Computed values

hexaboron monoxide (R-3m) / r²SCANh / bulk modulus: 241 GPa; vs experiment: bulk modulus = 223 GPa (ceramic, 298 K, with <1% boron, extrapolated to zero porosity)
L12 CoPt3 / DFT-PBE / bulk modulus: 231 GPa
mcconnellite (copper(I) chromite) / r²SCAN+D3 / bulk modulus: 176 GPa; vs experiment: bulk modulus = 156 GPa (delafossite, powder, 298 K, 3rd-order Birch-Murnaghan fit, high-pressure XRD)
YCu2 (Imma) / DFT (LDA) / bulk modulus: 103 GPa
hP12-tungsten diboride / r²SCANh / bulk modulus: 346 GPa; vs experiment: bulk modulus = 349 GPa (powder, ultrasonic)
cubic barium tin oxide / DFT-PBEsol / bulk modulus: 151 GPa; vs experiment: bulk modulus = 146 GPa (cubic, ceramic)
w-aluminium nitride / OFR2 / bulk modulus: 202 GPa; vs experiment: bulk modulus = 210 GPa (wurtzite, 300 K, adiabatic, derived from single-crystal stiffnesses)
Ti2GaN (P63/mmc) / revTPSS / bulk modulus: 172 GPa; vs experiment: bulk modulus = 189 GPa (powder, synchrotron XRD in a diamond anvil cell to 50 GPa)
gamma′-trinickel aluminide / HSE06+D3 / bulk modulus: 205 GPa; vs experiment: bulk modulus = 179.3 GPa (L1_2)
CsCl-type CsI (Pm-3m) / vdW-DF3-opt2 / bulk modulus: 14 GPa; vs experiment: bulk modulus = 12.4 GPa (298 K, adiabatic)
wolframite-type manganese(II) tungstate / revPBE+D3 (remark: D3 may have made this false) / bulk modulus: 125 GPa; vs experiment: bulk modulus = 131 GPa (single crystal, high-pressure single-crystal diffraction of Macavei and Schulz)
cadmium monoantimonide (Pbca) / LAK / bulk modulus: 36 GPa
sodium trifluoromanganate (Pnma) / revPBE+D3 / bulk modulus: 58 GPa
tetragonal CsPb2Br5 (I4/mcm) / BLYP / bulk modulus: 7 GPa; vs experiment: bulk modulus = 11.5 GPa (tetragonal layered, high-pressure diffraction)
gupeiite (triiron silicide) / revPBE+D3 / bulk modulus: 225 GPa
CuSiO3·H2O (R-3) / vdW-DF3-opt2 / bulk modulus: 92 GPa